{"compound": "Pb2V2O5(SeO3)2", "space_group": "P-1, triclinic", "system": "geometry: r2SCAN", "experiment": "Pb2V2O5(SeO3)2 (triclinic): band gap = 2.39 eV", "method": "mBJ", "calculated band-gap energy [eV]": 2.80}
{"compound": "La5Si3", "space_group": "I4/mcm, tetragonal", "experiment": "a = 7.95, c = 14.04 Å (Cr5B3 type)", "method": "HSE06", "unit-cell edge length a [Å]": 8.025, "cell length c [Å]": 14.023}
{"compound": "ZnSc2S4 thiospinel", "system": "geometry: r2SCAN", "experiment": "band gap = 2.07 eV (powder, diffuse reflectance)", "method": "QSGW", "calculated smallest direct band-gap energy Eg,dir [eV]": 2.48}
{"compound": "δ-MoN", "space_group": "P63mc", "experiment": "a = 5.725, c = 5.608 Å (hexagonal, superstructure cell with doubled axes)", "method": "BEEF-vdW", "unit-cell edge length a [Å]": 5.759, "cell length c [Å]": 5.676}
{"compound": "Cs2CO3", "space_group": "P21/c, monoclinic", "experiment": "volume = 21.21 Å³/atom (diffraction)", "method": "r²SCAN", "mean atomic volume [Å^3/atom]": 21.6}
{"compound": "anti-CdCl2-type Y2C", "method": "vdW-DF-cx", "formation energy from the elements [eV per atom]": -0.37}
{"compound": "LuSi", "space_group": "Cmcm, orthorhombic", "method": "AM05", "formation energy from the elements [eV per atom]": -0.87}
{"compound": "MnPt", "space_group": "P4/mmm", "method": "MACE-MPA-0 (a learned potential that was trained on PBE), at its own relaxed structure and not DFT's", "formation energy from the elements [eV per atom]": -0.36}
{"compound": "Rh2S3", "space_group": "Pbcn, orthorhombic", "experiment": "a = 8.462, b = 5.985, c = 6.138 Å (diffraction, on the paper's own axes)", "method": "r²SCAN+D4", "unit-cell edge length a [Å]": 8.480, "b-axis lattice constant [Å]": 5.985, "cell length c [Å]": 6.141}
{"compound": "chalcopyrite ZnGeP2", "space_group": "I-42d, tetragonal", "experiment": "static permittivity = 11.48 (chalcopyrite)", "method": "PBE0", "static dielectric constant": 11.1}
{"compound": "TaMn2 Laves phase", "method": "HSE06", "remark": "in its own antiferromagnetic order", "magnetization M [μB per atom]": 0.00}
{"compound": "rock salt PbSe", "space_group": "Fm-3m, cubic", "experiment": "shear modulus = 25.3 GPa (300 K, from measured sound speeds, ultrasonic pulse-echo), Young's modulus = 65.2 GPa (300 K, from measured sound speeds, ultrasonic pulse-echo), C11 = 124 GPa (300 K), C12 = 19.3 GPa (300 K)", "method": "r²SCAN", "isotropic shear modulus [GPa]": 29.5, "polycrystalline elastic modulus E [GPa]": 74.4, "single-crystal elastic constant C11 [GPa]": 129, "single-crystal elastic constant C12 [GPa]": 13.2, "single-crystal elastic constant C13 [GPa]": 13.2, "single-crystal elastic constant C33 [GPa]": 129}
{"compound": "C15 HoPt2", "method": "MS2", "formation energy from the elements [eV per atom]": -1.11}
{"compound": "cubic Laves phase CePt2", "method": "PBE+D3", "formation energy from the elements [eV per atom]": -0.96}
{"compound": "SbF3", "space_group": "Ama2, orthorhombic", "method": "HSE06", "calculated smallest direct band-gap energy Eg,dir [eV]": 6.19}
{"compound": "aluminate sodalite Ca4Al6WO16", "space_group": "I-43m, cubic", "method": "HSE06+D3", "remark": "D3 may have made this false", "formation energy from the elements [eV per atom]": -3.04}